Simulation summary

Crystal	Symmetry	System	experimental value	Method	Remark	Result
P diffusion along the coincidence interface of Ru(0001) with Si-terminated 3C-SiC(111)	-	4:3 supercell match, relative rotation 30°, with the strain (1.4% and 1.4%) applied to SiC	-	RPBE	the same calculation in r2SCAN missed its lab check; an idealized interface	activation energy for diffusion along [2-1-10] (including any defect formation energy) 2.27 eV; activation energy for diffusion along [01-10] (including any defect formation energy) 2.27 eV; activation energy in the easiest direction minus the bulk value -1.08 eV; segregation-corrected activation energy difference, Q_gb + E_seg − Q_bulk (easiest direction) -2.02 eV
AlEt3 adsorbed on α-cristobalite SiO2(101) with 4.9 F per nm²	-	non-dissociative adsorption, θ = 0.61 nm⁻²	-	ωB97M-V//r2SCAN+rVV10	not checked against measurements; counts from the monomer, though the vapour can be largely dimers	E_ads (negative for stable adsorption) -0.71 eV
RhSi	Pnma, orthorhombic	vacancy-mediated Ag diffusion, Rh sublattice, paired with V_Rh, lattice parameters b < a < c	-	r2SCAN	this method missed its lab check; an upper bound	diffusion activation energy at constant vacancy concentration 2.82 eV
HfSiO4	I41/amd, tetragonal	Zn_i center, in the lowest-energy configuration along its migration path	-	r2SCAN	not checked against measurements	V_rel (q = 0) 12.7 Å^3
hydroxylated α-Al2O3(0001), with 15.3 bridging OH per nm²	-	reaction O-H* + (O)2Ti(OiPr)2* → (O)3Ti(OiPr)* + iPrOH (later ligand exchange; following O-H* + Ti(OiPr)4 → O-Ti(OiPr)3* + iPrOH and then O-H* + O-Ti(OiPr)3* → (O)2Ti(OiPr)2* + iPrOH; the grafted Ti is bonded to two O and one OH of the surface), 1.37 nm² supercell	-	transition-state theory on HSE06-D3(BJ)//r2SCAN+rVV10	r2SCAN+rVV10 missed its lab check on barriers; the products lie above the transition state	log10 of the forward rate constant in s⁻¹ from the reactant state at 100 °C 9.0; log10 of the forward rate constant in s⁻¹ from the reactant state at 200 °C 9.8; log10 of the forward rate constant in s⁻¹ from the reactant state at 300 °C 10.4; log10 of the forward rate constant in s⁻¹ from the reactant state at 400 °C 10.7
reaction in which H2O2 oxidises the Ge–Ge bond of the germanium model fragment Ge(OH)2F-GeH3 in an aqueous medium	-	explicit solvation by 3 extra H2O, etchant conc. 1 M, nonconcerted oxidation, alternate mechanism to the lowest found	-	PBE0-D3(BJ)/SMD//B3LYP-D4	this method missed its lab check; ωB97M-V's barriers for Ge and SiGe are far above those from measured etch rates	ΔG‡ at 25 °C (maximum rise in G from the reactants or any prior minimum) 103.1 kJ/mol
splitting of SiI2N(CH3)2* into N(CH3)2* and SiI2* on the Mo5Si3(110) surface with silicon as the outermost layer	-	-	-	optB88-vdW//rev-vdW-DF2	the same calculation in rev-vdW-DF2 missed its lab check	transition-state energy relative to the adsorbed reactant 0.51 eV
ferroelectric LiNbO3	-	Au_Nb center, Δμ_i = 0 for all elements, relative to the elemental phases	-	r2SCAN with HSE06 band edges	not checked against measurements	defect formation energy with E_F halfway between the VBM and CBM 11.59 eV; defect charge state q (E_F at midgap) 0.00 e
amorphous indium gallium oxide with an atomic In:Ga ratio of 1:2	-	O atom (bonded to 3 In and 1 Ga; 3.84 Å from the defect) at interstitial H (charge -1; as a hydroxyl; nearest metals Ga at 2.4 Å, In at 2.7 Å, Ga at 2.8 Å, Ga at 3.1 Å and Ga at 3.2 Å)	-	r2SCAN	such values missed their lab check; a learned potential made the glass; metals trap two of the electrons, and in HSE06 such forms are almost never as stable as charge +1; includes a lasting rearrangement of the glass	¹⁷O QCC (C_Q) 3.29 MHz; electric field gradient asymmetry parameter 0.41
melt-quenched amorphous InGaZnO4 (quench rate 3 K/ps)	-	O vacancy holding one H (charge 0; as H on metal; the missing O was bonded to 2 In and 1 Ga; nearest metals Ga at 1.7 Å, In at 2.0 Å, In at 2.4 Å, Ga at 3.3 Å and Zn at 3.4 Å)	-	LAK on r2SCAN geometries	not checked against measurements; a learned potential made the glass; it may ionize in a larger cell; this form is never the stable one in HSE06	rms EPR linewidth ΔB_rms (whole pattern, In, Ga and H hyperfine structure) 101.7 mT; overall ESR hyperfine broadening from In, Ga and H nuclei (standard deviation σ, single dominant nucleus excluded) 53.7 mT; spin participation ratio (as a fraction of a cell of about 170 atoms) 0.042
CH2-bridged OSG (SiCOH) with CH2 at 25% of the bridging sites (modeled as Si32C16O48H32)	-	reaction Si-C + CH3OH → Si-OCH3 + H-C of one molecule with one Si-C bond, pristine host without the molecule, one typical scissile bond (1.85 Å), target Si bearing 2 O and 2 C, leaving-group C attached to 2 H and 2 Si at 109°, 109° and 110° to the scissile bond	-	r2SCAN+rVV10	the glass is a bond-switching model	Bader charge on Si at the site of attack 3.03 e; partial charge (Bader) on the leaving C -1.49 e
Ta3B4	Immm, orthorhombic	-	a = 3.133 Å (on the paper's own axes)	RPBE	-	a-axis length 3.1576 Å; lattice parameter b 3.3176 Å; cell length c 14.1268 Å
hydroxylated monoclinic HfO2(-111), with 2.3 terminal OH and 2.3 bridging OH per nm²	-	reaction O-H* + HfI4 → O-HfI3* + HI (first ligand exchange), 1.31 nm² cell	-	RPBE//r2SCAN+rVV10	r2SCAN+rVV10 missed its lab check on barriers; a higher saddle may lie on the way; a lower path may exist; other bonds change too; the path ends above the lowest product, and the step's own rise may be far lower	effective energy barrier including the desorption step (largest climb from any state to any later state) 0.54 eV
AlN	-	(Si_Al–Zr_Al) defect complex, lowest-energy structure taken separately for each charge	-	HSE06	not checked against measurements	(0/+) CTL above the VBM 4.71 eV; pressure coefficient of the (+1/0) charge transition level with respect to the valence band edge 6 meV/GPa; pressure derivative of the (+1/0) level depth below the conduction-band minimum 37 meV/GPa
GaP	-	(Te_P–Va_P) defect complex, charge +1, spin 1/2, about C1 symmetry, nucleus: P with 4 Ga at 2.35 to 2.38 Å, 2.38 Å from the atom with the most spin	-	PBEsol on HSE06 geometries	this charge is never the stable one; the isotropic part lacks core polarization; in a test radical the isotropic part was over 25% off the all-electron value	³¹P isotropic hyperfine interaction a_iso 76.7 MHz; anisotropic part of the ³¹P hyperfine tensor, (A∥ − a_iso)/2 13.5 MHz
SiHCl3(ads) → SiCl3(ads) + H(ads) on Si-terminated IrSi(011), axes b < a < c, at an Ir precoverage of 19.1 nm⁻²	-	surface cell area 1.57 nm²	-	r2SCAN+rVV10//rev-vdW-DF2	the same calculation in rev-vdW-DF2 missed its lab check on clean surfaces' barriers; the surface itself rearranges; it may split as it lands; further bonds break past the saddle	transition-state energy relative to the adsorbed reactant 0.29 eV